Computed values

Formula	Symmetry	Case	Functional	Remark	Calculated minimum direct energy gap [eV]	measured
Ga2S3	Imm2	-	DFT (PBE)	-	1.606	Ga2S3 (α, monoclinic, Cc): optical gap 3.44 eV
brucite MgH2O2	P-3m1	-	PBE0@PBE	-	7.284	-
monoclinic Ga₂AlAs₂Sb	Cm, No. 8	(010) surface plane, t_film = 4.2 Å	HSE06@PBE	-	2.219	-
tetragonal ordered InP₀.₅As₀.₅	I4̄2d, No. 122	-	HSE06@PBE	-	0.813	-
SnSi3	P3m1	(11-20) surface, 8.0 Å film, hydrogen-capped	LAK	-	2.391	-
tetragonal ordered Sc₀.₅In₀.₅N	P4/mmm, No. 123	(110) surface plane, t_film = 9.1 Å	HSEsol	-	1.588	-
tetragonal LaOI	P4/nmm, No. 129	nanosheet, 1 ML	DFT-LDA	-	3.784	bulk LaOI (P4/nmm): band gap 4.82 eV (powder, diffuse reflectance)
orthorhombic BiIr₂NbS₈	Pmn2₁, No. 31	nanosheet, 1 ML	HSE06 hybrid DFT	-	0.942	-
CdHgSe2	P3m1	(11-20) surface, 6.6 Å film	PBE+D3(BJ)	-	1.359	-
orthorhombic ordered Mg₀.₅Zn₀.₅O	Pmn2₁, No. 31	(100) surface plane, t_film = 9.9 Å	HSE06@PBE	-	3.817	Mg0.5Zn0.5O (alloy, P63mc): band gap 4.5 eV (film)
trigonal HgMg₃S₂Te₂	P3m1, No. 156	-	WC	-	0.402	-
trigonal ordered Sc₀.₅Ga₀.₅N	P3m1, No. 156	(112̄0) surface plane, t_film = 10.1 Å	HSE06 hybrid DFT	-	2.938	-
trigonal InAlPSb	P3m1, No. 156	(112̄0) surface plane, t_film = 4.3 Å	WC	-	1.616	-
monoclinic KSbS₂	C2/c, No. 15	(001) surface plane, t_film = 14.8 Å	HSE06@PBE	-	2.115	bulk KSbS2 (C2/c): band gap 1.67 eV (polycrystal, 300 K, database entry flagged as not calculated)
SnPtS4	P2/m	sheet, 1 layer	HSE06@PBE	-	2.596	-
trigonal ordered ZnS₀.₅Te₀.₅	P3m1, No. 156	(112̄0) surface plane, t_film = 8.1 Å	DFT-LDA	-	1.965	-
MgSiAs₂	-	(112̄0)-cut slab, ~10 Å thick, indexed on the ordered crystal's axes, outermost As replaced by Bi	HSE06 hybrid DFT	-	0.745	-
monoclinic SnPtS₂Se₂	C2/m, No. 12	-	r2SCAN+rVV10+SOC	-	1.121	-
monoclinic Sb₂STe₂	C2/m, No. 12	-	HSE06 hybrid DFT	-	0.384	-
norsethite BaMgC₂O₆	R3̄m, No. 166	(112̄0) surface plane, t_film = 7.5 Å	PBE0@PBE	-	6.513	-
monoclinic SnGe₂N₄	P2₁/m, No. 11	(010) surface plane, t_film = 4.8 Å	DFT (PBEsol)	doubtful: the gap is so narrow that the bands may be crossed or inverted	0.109	-
InGaP2	Pmn21	(100) surface, 4.0 Å film	DFT (PBEsol)	-	1.942	bulk InGaP2 (alloy, F-43m): band gap 1.9 eV (295 K)
rhombohedral InB₃P₂Sb₂	R3m, No. 160	(112̄0) surface plane, t_film = 9.3 Å	HSE03	-	1.046	-
NaNbO3	R3c	-	DFT (PBE)	-	2.766	NaNbO3 (Pbcm): smallest direct gap 4.45 eV (295 K, spectroscopic ellipsometry)
monoclinic In₂GaAl₂P₅	Cm, No. 8	(010) surface plane, t_film = 6.0 Å	DFT (PBE)	-	0.848	-
c-BN	-	(110) surface plane, t_film = 16.6 Å	non-SCC DFTB+LJ (tight binding)	-	4.825	BN (hexagonal (h-BN), P63/mmc): smallest direct gap 6.45 eV (film, doped, 300 K, photocurrent excitation spectroscopy)
HfO₂	-	(001)-cut slab, approximately 10 Å thick, with Se on the outermost O sites	HSE06@PBE	-	3.589	-
monoclinic AuAlC₂N₄	C2/m, No. 12	-	HSE06 hybrid DFT	-	3.876	-
kesterite Ag₂ZnSiSe₄	-	(100) surface plane, t_film = 6.0 Å	optB88-vdW	-	1.760	-
tetragonal PtS	P4₂/mmc, No. 131	(101) surface plane, t_film = 18.3 Å	DFT (PBE)	-	0.364	PtS (tetragonal, B17, P42/mmc): band gap 0.64 eV (polycrystal, thermal gap, p-type)
rhombohedral GeSb₂Se₂Te₂	R3m, No. 160	-	HSE06 hybrid DFT	doubtful: the step to a band edge, which was taken from another method's bands, may not hold here	0.667	-
zinc blende SiC	-	(110) surface plane, H-terminated 4.6 Å slab	HSE06@PBE	-	3.867	bulk SiC (cubic, F-43m): smallest direct gap 6.0 eV (300 K)